Computed values

PET-MAD-S 1.6 (machine-learned potential) run on orthorhombic Ti2NbSi6 in No. 21, Bi_Si defect (14-fold site), 1 out of 24 finished: substitution energy = 2.5 eV
DFT-LDA run on orthorhombic La2GaAl5 in No. 38, Si_Ga defect, 1 out of 4 finished: density of states within about 0.4 eV of the Fermi energy = 0.307 states/eV per atom
rSCAN run on rhombohedral SrHgO2 in No. 166, (11-20) facet, 11.5 Å thin film finished: electron affinity χ = 2.2 eV
r²SCAN run on trigonal Sn3SeTe2 in No. 164, (11-20) facet, 8.7 Å thin film finished: E_surf = 0.2 J/m2
HSE run on stishovite (SiO2) in P42/mnm, P substituting for Si, 1 in 8 (remark: doubtful: a hybrid seldom loses a moment, so this one has probably kept a false state from its start) finished: calculated maximum gap around the Fermi energy = 4.118 eV, calculated highest occupied to lowest unoccupied eigenvalue gap = 0.000 eV, net μ_spin per cell = 0.000 Bohr magnetons, largest atomic spin magnetic moment = 0.000 Bohr magnetons [observed: undoped SiO2 (P42/mnm): optical gap 8.75 eV (single crystal, 290 K, optical absorption threshold)]
r2SCAN+D3(BJ) run on monoclinic K4AgAuP2 in No. 12 finished: calculated maximum gap around the Fermi energy = 1.295 eV, calculated highest occupied to lowest unoccupied eigenvalue gap = 1.295 eV
HSE06+D3 run on orthorhombic La4HF3Cl8 in No. 44 finished: ρ_calc = 3.846 g cm⁻³, mean nearest-neighbour (NN) spacing = 2.659 Å, unit-cell edge length a = 4.125 Å, b lattice parameter = 26.20 Å, lattice parameter c = 7.169 Å, average distance d_avg from H to the 3 nearest atoms = 2.368 Å
HSE run on orthorhombic ScZrGa4 in No. 44 finished: density of states within about 0.4 eV of the Fermi energy = 0.323 states/eV per atom
vdW-DF3-opt2 run on hexagonal Mg3PdAl3SnGe in No. 174 finished: E_form = -0.3 eV atom⁻¹
GGA-PBEsol run on rhombohedral Y2SnC in No. 166 finished: K0 = 83 GPa
mTASK run on monoclinic tritin tetroxide (Sn3O4) in No. 14, Mo_Sn defect (3-fold site), 1 out of 12 finished: net μ_spin per cell = 2 Bohr magnetons, largest atomic spin magnetic moment = 2.182 Bohr magnetons
SevenNet-l3i5+D3(BJ) (machine-learned potential) run on rhombohedral SrPbScBiO6 in No. 146 finished: Debye temperature from elastic constants = 261.3 K
HSE12s+SOC run on monoclinic K5AuCl4 in No. 12, (010) facet, 8.9 Å thin film (remark: doubtful: it includes the strain energy of another functional's geometry) finished: E_surf = 0.2 J/m2
DFT-LDA run on trigonal Ga3AlSe2S2 in No. 156, Ga_Se⁰ defect (site 1 of 2), supercell size: 32 atoms, reference: pure elements (remark: doubtful: it includes the strain energy of another functional's geometry) finished: defect formation enthalpy ΔHf = 3.0 eV
r²SCAN run on tetragonal digallium pentatelluride (Ga2Te5) in No. 87, Nb_Ga defect, 12.5% Nb-doped finished: unit-cell edge length a = 8.153 Å, lattice parameter c = 6.971 Å, average bond length at the dopant site (4 nearest neighbors) = 2.744 Å, volumetric strain based on volume per atom = 0.824 %
HSE run on monoclinic Pb3S2Se in No. 15, I_Se defect, 1 out of 6 (remark: doubtful) finished: substitution energy = 0.9 eV
DFT-LDA run on SrGa2Al6 in P4/mmm, neutral Al-on-Ga antisite, 36-atom cell finished: density of states within about 0.4 eV of the Fermi energy = 0.420 states/eV per atom
HSE12s run on monoclinic La2C2O in No. 15, (010) facet, 6.4 Å thin film finished: calculated band gap = 0.0 eV
PBEsol+D3(BJ) run on orthorhombic Mg2InBi in No. 59, (100) facet, 10.5 Å thin film (remark: doubtful: it includes the strain energy of another functional's geometry) finished: E_surf = 0.7 J/m2
r²SCAN run on tetragonal Ru4Ir4Co in No. 139 (remark: doubtful: it includes the strain energy of another functional's geometry) finished: E_form = 0.0 eV atom⁻¹
HSE run on tetragonal Ti2NbIn in No. 123, V_Ti⁰ defect, supercell size: 32 atoms, reference: pure elements (remark: doubtful: it includes the strain energy of another functional's geometry) finished: defect formation enthalpy ΔHf = 2.7 eV
HSE run on hexagonal FrZnAs in No. 187, (11-20) facet, 8.5 Å thin film finished: electron affinity χ = 2.0 eV
HISS run on tetragonal VWSn in No. 139, (101) facet, 9.4 Å thin film finished: E_vac − EF = 3.8 eV
HSE06+D3(BJ) run on triclinic TaMo3Se7Cl in No. 1, intermediate defect pair (remark: doubtful: it includes the strain energy of another functional's geometry) finished: defect pairing energy (negative when pairing is favourable) = 0.753 eV
PET-OMAD-S (machine-learned potential) run on cubic TiTaNbRh in No. 216, Zr_Ta defect, 1 out of 8 finished: substitution energy = 0.1 eV
r²SCAN run on CdHgSSe in Cm, Br substituting for S (site 1 of 4), 1 in 8 finished: substitution energy = 0.0 eV
HSE run on Sc2ZrO in P63/mmc, (11-20) surface, 7.9 Å film finished: density of states within about 0.2 eV of the Fermi energy = 0.693 states/eV per atom
HSE run on monoclinic BaAgBiSe3 in No. 11 finished: V/N = 29 Å^3/atom
optB86b-vdW run on rhombohedral LaPdAuIn in No. 160 finished: calculated band gap = 0.0 eV
HSE12s run on trigonal SrCaAu2Zn2 in No. 164 finished: density of states within about 0.2 eV of the Fermi energy = 0.469 states/eV per atom
N12 run on monoclinic In2B2As3Sb in No. 8 finished: density of states within about 0.4 eV of the Fermi energy = 0.170 states/eV per atom
HSE run on monoclinic PtNb2S4Se2 in No. 12, Pt_S⁰ defect (next to 3 Nb), 27 atoms/cell finished: density of states within about 0.4 eV of the Fermi energy = 0.100 states/eV per atom